Crystal	Symmetry	Method	Remark	Result	measured
ordered Sc₀.₅Ga₀.₅N	Pna2₁, orthorhombic	r²SCAN	-	calculated E_P at the smallest direct gap 0.00 eV	-
gahnite (Al₂ZnO₄)	-	r2SCAN0	without LO-TO splitting	highest optical phonon frequency at Γ 811 cm⁻¹	highest zone-centre phonon = 758 cm⁻¹ (single crystal, Raman)
B-Nb₂O₅(001) slab	C2/c, monoclinic	r²SCAN	-	surface energy per unit area 0.86 J/m2	-
Mo₂O₃	C2/m, monoclinic	r²SCAN	-	G 130 GPa; Young's modulus E 321 GPa	-
ScBi₃S₆	P2₁/m, monoclinic	HSE06	-	calculated direct band gap 1.71 eV	-
In₄Pt₂Ac	Pnma, orthorhombic	PBEsol	-	bulk elastic modulus 97 GPa	-
ZnSrB₂O₅	C2, monoclinic	PBE0	without LO-TO splitting	highest optical phonon frequency at Γ 1382 cm⁻¹	-
ordered CdSe₀.₂S₀.₈	I4̄, tetragonal	HSE06	-	calculated direct band gap 2.00 eV	-
ZnWN2	P63mc	r2SCANh	-	cell volume per atom 10.5 Å^3/atom	-
Sr3PtZn3	Imm2	r²SCAN	-	bulk elastic modulus 33 GPa	-
Zr₃YN₄	Pm3̄m, cubic	r²SCAN	-	electrical resistivity due to phonon scattering at 300 K in the direction of highest conductivity (r²SCAN plus any spin-orbit coupling correction) 16.88 μΩ cm	-
Sc₂Si	Pnma, orthorhombic	r2SCAN+rVV10	-	cell volume per atom 20.3 Å^3/atom	-
Pd₅Fe₄	I4/mmm, tetragonal	r²SCAN	-	cell volume per atom 13.9 Å^3/atom	-
Co₁₂Na₂Si₇	P6̄, hexagonal	r²SCAN	-	cell volume per atom 12.2 Å^3/atom	-
ordered Cd₀.₇₅Zn₀.₂₅Se	P4̄3m, cubic	G0W0@r2SCAN (with r2SCAN's spin-orbit coupling added)	-	calculated E_g^dir (G0W0+SOC) 1.73 eV; calculated offset of the smallest direct gap above the band gap in G0W0 with SOC 0.00 eV	-
ordered CaTe₀.₂₅Se₀.₇₅	R3m, rhombohedral	r2SCAN+rVV10	-	net magnetization 0.00 μ_B/atom	-
CdCuAgSiTe₄	I4̄, tetragonal	r2SCAN+rVV10	-	signed distance to the hull of all other phases (positive above) 6 meV atom⁻¹	-
bilayer Ruddlesden-Popper Mo₂Sr₃O₇(001) slab	-	r²SCAN	-	work function 1.58 eV	-
PbK₂O₃	Cmc2₁, orthorhombic	Boltzmann equation in r2SCAN	-	Wigner coherence term as a fraction of the total lattice thermal conductivity at 300 K (r2SCAN, Boltzmann transport) 14.87 %; r2SCAN Boltzmann-transport lattice thermal conductivity anisotropy (highest/lowest direction) at 300 K 2.15; lattice thermal conductivity along the least conductive direction at 300 K (BTE, r2SCAN) 1.21 W m⁻¹ K⁻¹; mean ratio of phonon line width to phonon frequency at 300 K (DFT-BTE, r2SCAN) 4.80 %; Tr(κ_L)/3 (r2SCAN, T = 300 K) 1.73 W m⁻¹ K⁻¹	-
Th₃BaAs₄	P6₃/mmc, hexagonal	r2SCAN+rVV10	-	mass per unit volume 8.10 g cm⁻³; signed distance to the hull of all other phases (positive above) 7 meV atom⁻¹; cohesion energy 5.76 eV atom⁻¹; DOS at the Fermi level 0.37 per eV per atom	-
NdCuTe2	P21/c	r2SCAN with independent particles and HSE06's gap	-	variation of the optical absorption onset with polarisation 0.47 eV; high-frequency dielectric constant ε_∞ in the independent-particle approximation 11.37; maximum theoretical power conversion efficiency (PCE) of a solar absorber layer 30 nm thick 12.5 %; α(589 nm) 14.13 per μm	-
GaCsS₂-mC16	-	r2SCAN+rVV10	-	cell volume per atom 30.2 Å^3/atom	volume = 30.83 Å³/atom (diffraction)
Lu2TeO6	P42/mnm	DD-r2SCANH with spin-orbit coupling	-	calculated band-gap energy 5.89 eV	-
HfSnS3	Pnma	G0W0@r2SCAN (with r2SCAN's spin-orbit coupling added)	-	calculated E_g^dir (G0W0+SOC) 1.70 eV; calculated offset of the smallest direct gap above the band gap in G0W0 with SOC 0.01 eV	-
Sc4TiN5	C2/m	r²SCAN	-	bulk elastic modulus 228 GPa	-
NaH2AsO4·H2O	P212121	r²SCAN	-	mass per unit volume 2.73 g cm⁻³; signed distance to the hull of all other phases (positive above) -2 meV atom⁻¹; cohesion energy 3.83 eV atom⁻¹	NaH2AsO4(H2O) (phase not stated): density = 2530 kg/m³, or 2.53 g/cm³ (298 K)
ordered Zr₀.₅Ti₁.₅Ge	I4mm, tetragonal	r²SCAN	-	ΔH_f -0.72 eV atom⁻¹	-
CeNi(BO3)2	R-3	HSE06	without scattering by spins	lattice contribution to the a-axis thermal conductivity at 300 K (HSE06 + BTE) 5.19 W m⁻¹ K⁻¹; lattice contribution to the thermal conductivity along b at 300 K (Boltzmann transport, HSE06 hybrid functional) 5.19 W m⁻¹ K⁻¹; lattice thermal cond. κ_latt ∥ c (T = 300 K, HSE06, Boltzmann eq.) 5.07 W m⁻¹ K⁻¹; κ_L,avg (300 K, isotopically pure, BTE, HSE06) 5.22 W m⁻¹ K⁻¹; lattice thermal conductivity (LTC) along the highest-LTC direction, HSE06-BTE, 300 K 5.19 W m⁻¹ K⁻¹	-
Li2V4O11	C2/m	DD-r2SCANH	-	DD-r2SCANH minimum direct gap minus fundamental gap 0.24 eV	-
Rh₅CaAs₂	Immm, orthorhombic	r²SCAN	-	bulk elastic modulus 165 GPa	-
In₄BaSe₇(011) slab	Pmn2₁, orthorhombic	r2SCAN+rVV10	perhaps lowered by a distortion	surface energy per unit area 0.55 J/m2	-
In₂SbSe	P4/mmm, tetragonal	r2SCAN+rVV10	-	cell volume per atom 26.1 Å^3/atom	-